Calculated properties

## MnFe₅Co in Cm, +0.5% biaxial strain in the (100) plane
DFT-PBE results
a-axis length: 8.489 Å
lattice parameter b: 4.027 Å
unit-cell parameter c: 4.737 Å
volumetric mass density: 8.102 g/cm^3
nearest-neighbor distance averaged over all atoms: 2.445 Å
minimum first-shell coordination distance d_min of Co: 2.436 Å

## SnSi₄C₅ in Cm, -1% uniaxial strain along [010]
DFT-PBEsol results
a-axis length: 10.53 Å
lattice parameter b: 3.135 Å
unit-cell parameter c: 7.790 Å
volumetric mass density: 4.311 g/cm^3
nearest-neighbor distance averaged over all atoms: 1.902 Å
minimum first-shell coordination distance d_min of C: 1.854 Å

## In4PAsSb2 in P3m1
DFT-r2SCAN results
a-axis length: 4.433 Å
unit-cell parameter c: 14.61 Å
volumetric mass density: 5.400 g/cm^3
nearest-neighbor distance averaged over all atoms: 2.684 Å
minimum first-shell coordination distance d_min of In: 2.567 Å
longest In bond length in the first coordination shell: 2.843 Å

## C54 TiSi2 in Fddd, at 2.5 GPa
DFT-r2SCAN results
a-axis length: 4.757 Å
lattice parameter b: 8.182 Å
unit-cell parameter c: 8.483 Å
volumetric mass density: 4.186 g/cm^3
nearest-neighbor distance averaged over all atoms: 2.517 Å
minimum first-shell coordination distance d_min of Ti: 2.534 Å
measured: TiSi2 (Fddd): a = 4.8, b = 8.27, c = 8.55 Å (quoted from Rosenkranz and Frommeyer, on the paper's own axes); TiSi2 (Fddd) at ambient pressure: density 4.043 g/cm³

## PtHgPb4 in I422
DFT-PBE results
a-axis length: 7.568 Å
unit-cell parameter c: 5.689 Å
volumetric mass density: 12.48 g/cm^3
nearest-neighbor distance averaged over all atoms: 3.071 Å

## In₂B₄N₃P₃ in Amm2, at 8 GPa
PBE+D3(BJ) results
a-axis length: 5.731 Å
lattice parameter b: 3.151 Å
unit-cell parameter c: 17.03 Å
volumetric mass density: 4.404 g/cm^3
nearest-neighbor distance averaged over all atoms: 1.684 Å
minimum first-shell coordination distance d_min of In: 1.963 Å

## Ti3CrCN3 in Cm, -3% uniaxial strain along [001]
DFT-r2SCAN results
a-axis length: 9.959 Å
lattice parameter b: 3.022 Å
unit-cell parameter c: 5.014 Å
volumetric mass density: 5.572 g/cm^3
nearest-neighbor distance averaged over all atoms: 2.059 Å
minimum first-shell coordination distance d_min of Ti: 2.039 Å

## InZnSiN3 in Cc
DFT-r2SCAN results
a-axis length: 9.748 Å
lattice parameter b: 5.640 Å
unit-cell parameter c: 5.170 Å
volumetric mass density: 5.848 g/cm^3
nearest-neighbor distance averaged over all atoms: 1.847 Å
lattice angle β of the conventional cell: 90.08 deg

## PdPt2Co3O6 in C2/m, at 8 GPa
DFT-r2SCAN results
a-axis length: 4.836 Å
lattice parameter b: 8.377 Å
unit-cell parameter c: 6.118 Å
volumetric mass density: 10.69 g/cm^3
nearest-neighbor distance averaged over all atoms: 1.905 Å
minimum first-shell coordination distance d_min of Co: 1.878 Å

## ZrO2 in Pca21
DFT-PBE results
a-axis length: 5.324 Å
lattice parameter b: 5.102 Å
unit-cell parameter c: 5.130 Å
volumetric mass density: 5.874 g/cm^3
nearest-neighbor distance averaged over all atoms: 2.077 Å
measured: a = 5.26, b = 5.068, c = 5.077 Å (diffraction, on the paper's own axes); ZrO2 (phase not stated): density 5.76 g/cm³

## CaCr₄S₈ in R-3m, spins ferromagnetic
DFT-PBEsol results
a-axis length: 6.748 Å
unit-cell parameter c: 19.55 Å
volumetric mass density: 3.260 g/cm^3
nearest-neighbor distance averaged over all atoms: 2.371 Å

## Sc2InAlO6 in R3, +1% biaxial strain in the (0001) plane
DFT-r2SCAN results
a-axis length: 5.311 Å
unit-cell parameter c: 13.75 Å
volumetric mass density: 4.861 g/cm^3
nearest-neighbor distance averaged over all atoms: 1.992 Å
minimum first-shell coordination distance d_min of Sc: 2.059 Å
longest Sc bond length in the first coordination shell: 2.206 Å

## MgZn₃O₄ in Pmn2₁
DFT-PBE results
a-axis length: 3.295 Å
lattice parameter b: 11.37 Å
unit-cell parameter c: 5.275 Å
volumetric mass density: 4.782 g/cm^3
nearest-neighbor distance averaged over all atoms: 1.996 Å

## β-copper(I) bromide in P6₃mc
DFT-PBE results
a-axis length: 4.038 Å
unit-cell parameter c: 6.647 Å
volumetric mass density: 5.075 g/cm^3
nearest-neighbor distance averaged over all atoms: 2.475 Å
measured: a = 4.06, c = 6.66 Å (wurtzite, 298 K); CuBr (γ, F-43m): density 5.26 g/cm³ (X-ray density)

## Au₉InSn₂ in P2
DFT-r2SCAN results
a-axis length: 5.713 Å
lattice parameter b: 5.196 Å
unit-cell parameter c: 7.662 Å
volumetric mass density: 15.56 g/cm^3
nearest-neighbor distance averaged over all atoms: 2.873 Å
lattice angle β of the conventional cell: 94.36 deg

## SnWSeTe₃ in P3m1
rev-vdW-DF2 results
a-axis length: 3.607 Å
unit-cell parameter c: 14.50 Å
volumetric mass density: 7.764 g/cm^3
nearest-neighbor distance averaged over all atoms: 2.822 Å
minimum first-shell coordination distance d_min of Sn: 2.700 Å
longest Sn bond length in the first coordination shell: 2.700 Å

## InGaN₂ in P3m1
DFT-PBEsol results
a-axis length: 3.354 Å
unit-cell parameter c: 5.501 Å
volumetric mass density: 6.587 g/cm^3
nearest-neighbor distance averaged over all atoms: 1.993 Å

## pyrite-type HAlO₂, started as Pa-3
DFT-PBEsol results
a-axis length: 4.765 Å
volumetric mass density: 3.683 g/cm^3
nearest-neighbor distance averaged over all atoms: 1.380 Å
shortest Al–X distance (X any atom): 1.954 Å
measured: HAlO2 (diaspore, Pnma): density 3.38 g/cm³ (298 K)

## HfZrO₄ (HZO) in Pc, +0.5% uniaxial strain along [100]
DFT-PBE results
a-axis length: 5.201 Å
lattice parameter b: 5.218 Å
unit-cell parameter c: 5.363 Å
volumetric mass density: 7.729 g/cm^3
nearest-neighbor distance averaged over all atoms: 2.092 Å
minimum first-shell coordination distance d_min of Zr: 2.056 Å

## RuB4 in Pnnm, at 2 GPa
DFT-PBE results
a-axis length: 4.745 Å
lattice parameter b: 5.532 Å
unit-cell parameter c: 3.117 Å
volumetric mass density: 5.856 g/cm^3
nearest-neighbor distance averaged over all atoms: 1.802 Å
minimum first-shell coordination distance d_min of Ru: 2.104 Å

## GeSi3 in P3m1, at 8 GPa
DFT-PBEsol results
a-axis length: 3.771 Å
unit-cell parameter c: 18.72 Å
volumetric mass density: 3.389 g/cm^3
nearest-neighbor distance averaged over all atoms: 2.310 Å
minimum first-shell coordination distance d_min of Si: 2.301 Å
longest Si bond length in the first coordination shell: 2.355 Å

## Ni₂GeSi in Pmc2₁, -2.4% biaxial strain in the (001) plane
DFT-PBEsol results
a-axis length: 3.345 Å
lattice parameter b: 5.493 Å
unit-cell parameter c: 5.340 Å
volumetric mass density: 7.380 g/cm^3
nearest-neighbor distance averaged over all atoms: 2.292 Å
minimum first-shell coordination distance d_min of Ni: 2.268 Å

## BaPr2MnO5 in P4/mbm
PBE+U results
a-axis length: 6.869 Å
unit-cell parameter c: 5.830 Å

## La₃Mn₈B₆ in Fmmm
DFT-PBE results
a-axis length: 5.346 Å
lattice parameter b: 9.527 Å
unit-cell parameter c: 17.23 Å

## In2GaPSb2 in I-4m2, +1% uniaxial strain along [001]
DFT-r2SCAN results
a-axis length: 4.367 Å
unit-cell parameter c: 18.81 Å
volumetric mass density: 5.314 g/cm^3
nearest-neighbor distance averaged over all atoms: 2.634 Å
minimum first-shell coordination distance d_min of Sb: 2.661 Å
longest Sb bond length in the first coordination shell: 2.801 Å

## Fe₃C (iron carbide) in Pnma
DFT (LDA) results
a-axis length: 4.857 Å
unit-cell parameter c: 4.327 Å
volumetric mass density: 8.632 g/cm^3
nearest-neighbor distance averaged over all atoms: 1.919 Å
measured: a = 5.09 Å (oP16, on the paper's own axes), density 7.694 g/cm³ (cementite)

## WC-type tantalum nitride, +1.5% biaxial strain in the (0001) plane
DFT-PBE results
a-axis length: 2.996 Å
unit-cell parameter c: 2.885 Å
volumetric mass density: 14.43 g/cm^3
nearest-neighbor distance averaged over all atoms: 2.252 Å
minimum first-shell coordination distance d_min of Ta: 2.252 Å
longest Ta bond length in the first coordination shell: 2.252 Å
measured: unstrained TaN (phase not stated): density 14.4 g/cm³; unstrained TaN (δ, WC type, P-6m2): a = 2.925, c = 2.876 Å (N-deficient, TaN0.80-TaN0.90)

## Zr₃TiO₈ in P-4m2
DFT-PBEsol results
a-axis length: 3.537 Å
unit-cell parameter c: 10.32 Å
volumetric mass density: 5.781 g/cm^3
nearest-neighbor distance averaged over all atoms: 2.031 Å

## Li₂VO₃ in Cc, spins ferromagnetic
DFT-PBE results
a-axis length: 5.197 Å
lattice parameter b: 8.494 Å
unit-cell parameter c: 5.023 Å
volumetric mass density: 3.676 g/cm^3
nearest-neighbor distance averaged over all atoms: 1.966 Å
lattice angle β of the conventional cell: 113.2 deg

## MnZn₃SeTe₃ in Amm2
DFT-PBEsol results
a-axis length: 4.256 Å
lattice parameter b: 8.411 Å
unit-cell parameter c: 11.99 Å
volumetric mass density: 5.516 g/cm^3
nearest-neighbor distance averaged over all atoms: 2.542 Å
minimum first-shell coordination distance d_min of Te: 2.596 Å

## KLaPdO3 in C2/m, +0.8% biaxial strain in the (010) plane
DFT-PBE results
a-axis length: 13.61 Å
lattice parameter b: 3.990 Å
unit-cell parameter c: 7.687 Å
volumetric mass density: 5.486 g/cm^3
nearest-neighbor distance averaged over all atoms: 2.227 Å
minimum first-shell coordination distance d_min of Pd: 2.015 Å

## rock-salt scandium nitride in Fm-3m
DFT-PBE results
a-axis length: 4.506 Å
volumetric mass density: 4.280 g/cm^3
nearest-neighbor distance averaged over all atoms: 2.253 Å
measured: a = 4.501 Å (rock-salt, relaxed), density 4.21 g/cm³ (B1)